r2SCAN gives ZnSiAsP (space group #24) a lattice thermal conductivity in its best direction at 300 K by the Boltzmann equation in r2SCAN of 20.62 W/(m K). r²SCAN+rVV10 predicts that CuZnAuSiTe4 (space group #82) (temperature: 300) has a lattice thermal conductivity in its best direction at 300 K by the Boltzmann equation in r2SCAN of 1.21 W/(m K), a mean lattice thermal conductivity with one isotope of each element at 300 K by the Boltzmann equation in r2SCAN of 1.09 W/(m K), a share of the heat-carrying phonons' scattering that is by four-phonon collisions at 300 K by the Boltzmann equation in r2SCAN of 23.0 %, a free path beyond which half of the heat is carried at 300 K by the Boltzmann equation in r2SCAN of 22.4 nm, a lattice thermal conductivity along a at 300 K by the Boltzmann equation in r2SCAN of 1.21 W/(m K) and a lattice thermal conductivity along b at 300 K by the Boltzmann equation in r2SCAN of 1.21 W/(m K). r2SCAN predicts that ZnGa2GeP4 (space group I-42m) (temperature: 300, grain: 20) has a lattice thermal conductivity in its best direction at 300 K by the Boltzmann equation in r2SCAN of 57.16 W/(m K), a mean lattice thermal conductivity with one isotope of each element at 300 K by the Boltzmann equation in r2SCAN of 61.15 W/(m K), a share of the heat-carrying phonons' scattering that is by four-phonon collisions at 300 K by the Boltzmann equation in r2SCAN of 9.6 %, a free path beyond which half of the heat is carried at 300 K by the Boltzmann equation in r2SCAN of 601.5 nm, a lattice thermal conductivity along a at 300 K by the Boltzmann equation in r2SCAN of 55.77 W/(m K) and a lattice thermal conductivity along b at 300 K by the Boltzmann equation in r2SCAN of 55.77 W/(m K). r2SCAN predicts that LuHO (lutetium oxyhydride) (space group #14) has a lattice thermal conductivity in its best direction at 300 K by the Boltzmann equation in r2SCAN of 29.66 W/(m K). r²SCAN+rVV10 gives Cu3ZrTeI5 (space group #144) (temperature: 300) a lattice thermal conductivity in its best direction at 300 K by the Boltzmann equation in r2SCAN of 0.81 W/(m K), a mean lattice thermal conductivity with one isotope of each element at 300 K by the Boltzmann equation in r2SCAN of 0.53 W/(m K), a share of the heat-carrying phonons' scattering that is by four-phonon collisions at 300 K by the Boltzmann equation in r2SCAN of 16.1 %, a free path beyond which half of the heat is carried at 300 K by the Boltzmann equation in r2SCAN of 27.5 nm, a lattice thermal conductivity along a at 300 K by the Boltzmann equation in r2SCAN of 0.40 W/(m K) and a lattice thermal conductivity along b at 300 K by the Boltzmann equation in r2SCAN of 0.40 W/(m K). r²SCAN+rVV10 predicts that CdCl2 (space group R-3m) (temperature: 300) has a lattice thermal conductivity in its best direction at 300 K by the Boltzmann equation in r2SCAN of 3.71 W/(m K), a mean lattice thermal conductivity with one isotope of each element at 300 K by the Boltzmann equation in r2SCAN of 2.81 W/(m K), a share of the heat-carrying phonons' scattering that is by four-phonon collisions at 300 K by the Boltzmann equation in r2SCAN of 12.7 %, a free path beyond which half of the heat is carried at 300 K by the Boltzmann equation in r2SCAN of 19.9 nm, a lattice thermal conductivity along a at 300 K by the Boltzmann equation in r2SCAN of 3.71 W/(m K) and a lattice thermal conductivity along b at 300 K by the Boltzmann equation in r2SCAN of 3.71 W/(m K). r2SCAN gives Cu3HgZn2GaSiTe8 (space group #81) (temperature: 300) a lattice thermal conductivity in its best direction at 300 K by the Boltzmann equation in r2SCAN of 3.05 W/(m K), a mean lattice thermal conductivity with one isotope of each element at 300 K by the Boltzmann equation in r2SCAN of 2.96 W/(m K), a share of the heat-carrying phonons' scattering that is by four-phonon collisions at 300 K by the Boltzmann equation in r2SCAN of 17.3 %, a free path beyond which half of the heat is carried at 300 K by the Boltzmann equation in r2SCAN of 62.7 nm, a lattice thermal conductivity along a at 300 K by the Boltzmann equation in r2SCAN of 3.05 W/(m K) and a lattice thermal conductivity along b at 300 K by the Boltzmann equation in r2SCAN of 3.05 W/(m K). r2SCAN gives K2ZnGeS4 (space group #121) (temperature: 300) a lattice thermal conductivity in its best direction at 300 K by the Boltzmann equation in r2SCAN of 4.76 W/(m K), a mean lattice thermal conductivity with one isotope of each element at 300 K by the Boltzmann equation in r2SCAN of 2.59 W/(m K), a share of the heat-carrying phonons' scattering that is by four-phonon collisions at 300 K by the Boltzmann equation in r2SCAN of 14.0 %, a free path beyond which half of the heat is carried at 300 K by the Boltzmann equation in r2SCAN of 12.7 nm, a lattice thermal conductivity along a at 300 K by the Boltzmann equation in r2SCAN of 1.45 W/(m K) and a lattice thermal conductivity along b at 300 K by the Boltzmann equation in r2SCAN of 1.45 W/(m K). r2SCAN predicts that Pb3BiNiNb3O13 (space group #9) (temperature: 300) (remark: without scattering by spins) has a lattice thermal conductivity in its best direction at 300 K by the Boltzmann equation in r2SCAN of 1.00 W/(m K), a mean lattice thermal conductivity with one isotope of each element at 300 K by the Boltzmann equation in r2SCAN of 0.91 W/(m K), a lattice thermal conductivity along a at 300 K by the Boltzmann equation in r2SCAN of 0.86 W/(m K), a lattice thermal conductivity along b at 300 K by the Boltzmann equation in r2SCAN of 0.92 W/(m K) and a lattice thermal conductivity along c at 300 K by the Boltzmann equation in r2SCAN of 0.91 W/(m K). r2SCAN predicts that AlNbO4 (aluminum niobate) (space group #109) (temperature: 300) has a lattice thermal conductivity in its best direction at 300 K by the Boltzmann equation in r2SCAN of 7.19 W/(m K), a mean lattice thermal conductivity with one isotope of each element at 300 K by the Boltzmann equation in r2SCAN of 6.64 W/(m K), a share of the heat-carrying phonons' scattering that is by four-phonon collisions at 300 K by the Boltzmann equation in r2SCAN of 10.2 %, a free path beyond which half of the heat is carried at 300 K by the Boltzmann equation in r2SCAN of 11.1 nm, a lattice thermal conductivity along a at 300 K by the Boltzmann equation in r2SCAN of 7.19 W/(m K) and a lattice thermal conductivity along b at 300 K by the Boltzmann equation in r2SCAN of 7.19 W/(m K). Experiment gives AlNbO4 (C2/m) a thermal conductivity of 2 W/(m K) (polycrystal, 90.6% dense, 298 K, laser flash with DSC heat capacity). r2SCAN gives Rb2CdZn2Sn2Sb6 (space group #121) (temperature: 300) a lattice thermal conductivity in its best direction at 300 K by the Boltzmann equation in r2SCAN of 0.96 W/(m K), a mean lattice thermal conductivity with one isotope of each element at 300 K by the Boltzmann equation in r2SCAN of 0.97 W/(m K), a share of the heat-carrying phonons' scattering that is by four-phonon collisions at 300 K by the Boltzmann equation in r2SCAN of 8.0 %, a free path beyond which half of the heat is carried at 300 K by the Boltzmann equation in r2SCAN of 39.0 nm, a lattice thermal conductivity along a at 300 K by the Boltzmann equation in r2SCAN of 0.96 W/(m K) and a lattice thermal conductivity along b at 300 K by the Boltzmann equation in r2SCAN of 0.96 W/(m K). r²SCAN+rVV10 predicts that BaSrBiI (space group #160) (temperature: 300) has a lattice thermal conductivity in its best direction at 300 K by the Boltzmann equation in r2SCAN of 1.17 W/(m K), a mean lattice thermal conductivity with one isotope of each element at 300 K by the Boltzmann equation in r2SCAN of 1.04 W/(m K), a share of the heat-carrying phonons' scattering that is by four-phonon collisions at 300 K by the Boltzmann equation in r2SCAN of 14.9 %, a free path beyond which half of the heat is carried at 300 K by the Boltzmann equation in r2SCAN of 16.0 nm, a lattice thermal conductivity along a at 300 K by the Boltzmann equation in r2SCAN of 1.17 W/(m K) and a lattice thermal conductivity along b at 300 K by the Boltzmann equation in r2SCAN of 1.17 W/(m K).